Computed values

According to HSE06 hybrid DFT, CdMg3Te4 (space group P-43m, No. 215) (ε_[111] = -0.5%, uniaxial) has a calculated energy gap of 2.68 eV. Experimentally, CdMg3Te4 (alloy, F-43m) has a band gap of 2.8 eV (film).
According to MS1, GeMn2PrSi (space group Cmcm, No. 63) has a calculated energy gap of 0.00 eV.
According to rev-vdW-DF2, Ca6S6Se2Sn (space group Fm-3m, No. 225) has a calculated energy gap of 0.90 eV.
At the HSE06 hybrid DFT level, HfMo2Pt2Ti3 (space group I4mm, No. 107) ((110) biaxial strain, ε = +2.4%) shows a calculated energy gap of 0.00 eV.
According to rMS-RPBEl, Pt3Pd (space group I4/mmm) (-1.5% biaxial strain in the (001) plane) has a calculated energy gap of 0.00 eV.
According to HSE06 hybrid DFT, SSe3TeZn5 (space group Cm, No. 8) ((001) biaxial strain, ε = -1%) has a calculated energy gap of 1.96 eV.
According to HISS, BSc2 (space group P-3m1, No. 164) has a calculated energy gap of 0.00 eV.
According to revPBE0, barium trisulfide (space group P-42_1m, No. 113) has a calculated energy gap of 3.29 eV. Experiment gives BaS3 (P-421m) a band gap of 2.51 eV (nanostructure, diffuse reflectance).
At the PBEsol+DMFT level, MoPt2 (space group Immm, No. 71) ((100) biaxial strain, ε = -1.6%) shows a calculated energy gap of 0.00 eV.
At the HSE06+D3(BJ) level, HfSSe7Sn3 (space group P3m1, No. 156) shows a calculated energy gap of 1.09 eV.
According to TM, rutile tungsten dioxide (space group P4_2/mnm, No. 136) has a calculated energy gap of 0.00 eV.
According to LAK, BeS2Zn (space group P-4m2, No. 115) has a calculated energy gap of 3.98 eV.
At the HSE06+D3(BJ) level, S4Se2SnTa2 (space group C2/m, No. 12) shows a calculated energy gap of 0.00 eV.
At the HSE06 hybrid DFT level, Al2As3Ga2Sb (space group C2, No. 5) ((001) biaxial strain, ε = -1%) shows a calculated energy gap of 1.54 eV.
At the HSE06 hybrid DFT level, silver gallium sulfide (space group P3m1, No. 156) shows a calculated energy gap of 1.83 eV. Measurements on AgGaS2 (chalcopyrite, I-42d) find a band gap of 2.69 eV (300 K, direct).
At the PBEsol+DMFT level, iron dicarbide (space group Pmmn, No. 59) shows a calculated energy gap of 0.00 eV.